First-principles data

Formula & Symmetry & System & Theory & Remark & Result & expt. \\
\hline
rutile-type iridium oxide & - & point defect Y(Ir), 1 out of 8 & HSE06 & - & mean density of states in a window of roughly ±0.4 eV centred on E_F 0.360 states/eV per atom & - \\
TaWSe₄ & P-6m2, hexagonal & neutral point defect Se(W), 24-atom supercell & r2SCAN+rVV10 & - & mean outward relaxation of the nearest neighbours around the defect 0.110 Å; maximum displacement of a host atom from its unrelaxed position 0.168 Å & - \\
In₇P₆As & Cm, monoclinic & point defect Sb(P) (site 6 of 6), 16.7% Sb substitution & DD-r2SCANH & - & theoretical widest DOS gap near the Fermi level E_F 0.816 eV; theoretical energy gap between occupied and unoccupied states 0.816 eV & - \\
CdHg₂Zn₂Se₅ & Imm2, orthorhombic & (100)-oriented surface, film 4.2 angstroms in thickness & HISS & - & electron affinity 3.6 eV & - \\
AgBiSTe & P4/nmm, tetragonal & (100)-oriented surface, film 11.7 angstroms in thickness & r2SCAN+SOC & doubtful: it includes the strain energy of another functional's geometry & surface energy per unit area 0.2 J/m² & - \\
Pt₂Se₃ & C2/m, monoclinic & - & r2SCAN-L & - & mean density of states in a window of roughly ±0.4 eV centred on E_F 0.287 states/eV per atom & - \\
MgGa₅ & C2/m, monoclinic & (110)-oriented surface, film 11.0 angstroms in thickness & PBEsol & - & average nearest-neighbor distance 2.754 Å; vertical distance between the film's topmost and bottommost nuclei 9.403 Å; smallest interatomic separation 2.717 Å & - \\
SrInBF₆ & P1, triclinic & freestanding sheet, layer count 1 & HSE06+BSE & - & binding energy E_bind of the lowest momentum-direct exciton 2.227 eV; lowest bright exciton energy 2.159 eV & - \\
VPd₄Ni₃Ge₄ & Amm2, orthorhombic & neutral point defect v(Pd) (next to 5 Ge, 3 Ni, 4 Pd and 1 V), 36-atom supercell & PBEsol & - & mean outward relaxation of the nearest neighbours around the defect -0.030 Å; maximum displacement of a host atom from its unrelaxed position 0.233 Å & - \\
trivanadium tetrasulfide & C2/m, monoclinic & - & r2SCAN & not the ground state & volume per atom 16 Å^3/atom & volume = 15.62 Å³/atom (diffraction) \\
Mn₂Al & I4/mmm, tetragonal & (101)-oriented surface, film 10.5 angstroms in thickness & HSE06 & doubtful & E_vac − E_F 3.8 eV & - \\
Sc2AlSi2 & P4/mbm & (100) surface, 19.6 Å film & BLYP & - & theoretical energy gap 0.0 eV & - \\
Sr₂YSbO₆ & R-3, rhombohedral & - & r2SCAN & - & effective mass of electrons 0.43 m0 & - \\
TiMo₅Al₂ & R-3m, rhombohedral & point defect Ga(Al), 1 out of 8 & r2SCAN+SOC & - & mean density of states in a window of roughly ±0.4 eV centred on E_F 1.065 states/eV per atom & - \\
MgHg₂Te₃ & Imm2, orthorhombic & point defect Ga(Mg), 1 out of 5 & HSE06 & doubtful: it includes the strain energy of another functional's geometry & ΔE_sub 2.0 eV & - \\
Cd₅Hg₃Se₆Te₂ & P1, triclinic & - & mTASK & - & theoretical widest DOS gap near the Fermi level E_F 0.892 eV; theoretical energy gap between occupied and unoccupied states 0.892 eV & - \\